DFT results

CaMnS2O8 [C2/m] by r2SCAN+rVV10 → highest spin magnetic moment among all atomic sites 4.380 μ_B
La2Mn2O3S2 [I4/mmm] by LAK → highest spin magnetic moment among all atomic sites 4.386 μ_B
Ca2ScRuO6 [Fm-3m] by rSCAN (remark: not the ground state) → highest spin magnetic moment among all atomic sites 2.072 μ_B
KGdTe2 [R-3m], -0.8% uniaxial strain along [0001] by r2SCAN+SOC → highest spin magnetic moment among all atomic sites 6.781 μ_B, maximum absolute local orbital moment 0.010 μ_B
LiFeCl6 [P-1] by optPBE-vdW → highest spin magnetic moment among all atomic sites 2.104 μ_B
AgNi2AlO4 [I-42m] by r2SCAN+rVV10 → highest spin magnetic moment among all atomic sites 1.586 μ_B
CuCrO2 [Cmcm] by DFT-PBEsol → highest spin magnetic moment among all atomic sites 2.394 μ_B [lab value: CuCrO2 (R-3m): ordered moment 2.8 μB (single crystal, for Cr, 5 K, neutron diffraction)]
Cs2KMoF6 [Fm-3m] by BEEF-vdW → highest spin magnetic moment among all atomic sites 2.576 μ_B
CaNi4O8 [R-3m], +1% biaxial strain in the (0001) plane by DFT (r2SCAN) → highest spin magnetic moment among all atomic sites 1.690 μ_B, E_strained − E_unstrained 2.423 meV/atom, ⟨σ∥⟩ (tension positive) 3.272 GPa
CoPtF6 [R-3], at 3 GPa by DFT (r2SCAN) → highest spin magnetic moment among all atomic sites 2.682 μ_B
V2SnPtS8 [P3m1] by r2SCAN+rVV10 → highest spin magnetic moment among all atomic sites 1.268 μ_B
BaSr5Ni2O8 [C2] by LDA+U → highest spin magnetic moment among all atomic sites 1.437 μ_B
NdSeF [Cmme], on the lattice of NdTeF by DFT-PBEsol → highest spin magnetic moment among all atomic sites 2.970 μ_B
Cu2InSbO6 [R3] by TASK → highest spin magnetic moment among all atomic sites 0.712 μ_B
CuSeO3 [P-1], at 8 GPa by rVV10 (remark: not the ground state) → highest spin magnetic moment among all atomic sites 0.588 μ_B [lab value: CuSeO3 (monoclinic, P21/c) at ambient pressure: ordered moment 0.46 μB (for Cu, 1.5 K, neutron diffraction)]
iron tetrachloride [Cmmm] by rev-vdW-DF2 → highest spin magnetic moment among all atomic sites 1.705 μ_B
Ca2CoO3 [P-3m1] by DFT (r2SCAN) → highest spin magnetic moment among all atomic sites 2.650 μ_B
rhombohedral bismuth ferrite [R3c], +2% biaxial strain in the (10-10) plane by MS-B86bl → highest spin magnetic moment among all atomic sites 3.911 μ_B [lab value: unstrained BiFeO3 (R3c): ordered moment 3.75 μB (for Fe)]
cerium oxyselenide [P-3m1] by hybrid DFT (HSE06) → highest spin magnetic moment among all atomic sites 0.942 μ_B
RbCrS2 [R3m] by PBEsol+SOC → highest spin magnetic moment among all atomic sites 2.951 μ_B, maximum absolute local orbital moment 0.023 μ_B
iron(III) tantalate [I-4m2], -3.6% biaxial strain in the (001) plane by r2SCAN+rVV10 (remark: doubtful: the result may have an error that comes from the set-up or the analysis) → highest spin magnetic moment among all atomic sites 3.895 μ_B [lab value: unstrained FeTaO4 (P42/mnm): ordered moment 2.96 μB (for Fe, 77 K)]
TaIrCoAl [R3m] by SCAN0 → highest spin magnetic moment among all atomic sites 1.884 μ_B
Cu2FeBr4 [I-42m] by r2SCAN+rVV10 → highest spin magnetic moment among all atomic sites 3.455 μ_B
Cs3CuF6 [P-1], at 2 GPa by DFT (r2SCAN) → highest spin magnetic moment among all atomic sites 1.226 μ_B